NaGa(NH2)4 (P21/c): calculated and measured properties

### Volume
| source | value | notes |
|---|---|---|
| r²SCAN+rVV10 | 9.55 Å³/atom | calculated |
| experiment | 10.40 Å³/atom | diffraction |